Calculated properties

* CoCu2 (space group I4/mmm, No. 139): MACE-MPA-0 (machine-learned potential) average volume per atom 12 A^3/atom
* SnSiO4 (space group Cmmm): LDA average volume per atom 10 A^3/atom
* BiSb3SeTe5 (space group Cm, No. 8): PBE+D3(BJ) average volume per atom 31 A^3/atom
* In2GaAlSeS5 (space group P1): PBE average volume per atom 21 A^3/atom
* zinc-blende InSb (space group F-43m, No. 216): PET-OMat-S (machine-learned potential) average volume per atom 36 A^3/atom; vs experimental value: volume = 34.12 Å³/atom (diffraction)
* Hf2TiC3 (space group Immm, No. 71): PBEsol average volume per atom 12 A^3/atom
* fct CoPt: PET-OMat-S (machine-learned potential) average volume per atom 13 A^3/atom; vs experimental value: volume = 13.34 Å³/atom (diffraction)
* Mg2TiGeO6 (space group R3): PBE average volume per atom 10 A^3/atom
* ordered Ga0.75Al0.25N (space group Cm, No. 8): LDA average volume per atom 11 A^3/atom
* ordered Ga0.5Al0.5N (space group R3m, No. 160): PET-MAD-S 1.6 (machine-learned potential) average volume per atom 11 A^3/atom
* thortveitite-type Cd2As2O7: PBE+D3 average volume per atom 14 A^3/atom; vs experimental value: volume = 13.55 Å³/atom (293 K, diffraction)
* Li2ClF (space group P4/mmm, No. 123): SevenNet-l3i5 (machine-learned potential) average volume per atom 13 A^3/atom
* SnWO5 (space group Pm, No. 6): PET-MAD-S 1.6 (machine-learned potential) average volume per atom 13 A^3/atom
* ordered CdTe0.75Se0.25 (space group Pm-3m, No. 221): PET-OMat-S (machine-learned potential) average volume per atom 28 A^3/atom
* In3Ga3Se5Te (space group Cm, No. 8): PBE+D3(BJ) average volume per atom 28 A^3/atom
* YIn2N3 (space group Immm, No. 71): PBE average volume per atom 14 A^3/atom
* ordered NiGe0.5Si0.5 (space group Pmm2, No. 25): PBE average volume per atom 13 A^3/atom
* MgSc3Ag4 (space group Im-3m, No. 229): PBE average volume per atom 20 A^3/atom
* IrCoSi2 (space group P21, No. 4): SevenNet-0 (machine-learned potential) average volume per atom 12 A^3/atom
* Nb4Si3C (space group Pm-3m, No. 221): PET-OMAD-S (machine-learned potential) average volume per atom 15 A^3/atom
* NiPd3 (space group Pm-3m): PBEsol average volume per atom 14 A^3/atom
* MnP-type PtGe: PBEsol average volume per atom 16 A^3/atom; vs experimental value: volume = 16.14 Å³/atom (diffraction)
* ordered La2Hf1.5Ti0.5O7 (space group R-3m, No. 166): PBEsol average volume per atom 14 A^3/atom
* HgGaAlO4 (space group R3m): PBEsol average volume per atom 11 A^3/atom